First-principles data

Task: estimate the r2SCAN meta-GGA result for Hf2RuPt (space group Pmmm, orthorhombic).
Answer: atomic volume 17 Å^3/atom

Q: What does MACE-MPA-0 (machine-learned potential) give for defect chalcopyrite MnGa2Se4 (uniaxial strain ∥ [001]: +0.5%)?
A: The atomic volume is 26 Å^3/atom.
Experiment gives unstrained MnGa2Se4 (I-4) a volume of 24.76 Å³/atom (diffraction).

Task: estimate the DFT (PBEsol) result for Rb3NaAu2Sb2 (space group Pm) (remark: doubtful).
Answer: εs 15

Task: estimate the r2SCAN meta-GGA result for MnFe5CoGe (space group P2/m, monoclinic) (biaxial ε∥ = +3%, (100) plane) (remark: doubtful: the average over energy may be far from the value at the Fermi level itself, and can even change the other way).
Answer: density of electronic states g(E) within roughly 0.4 eV on either side of the Fermi level 0.647 states/eV per atom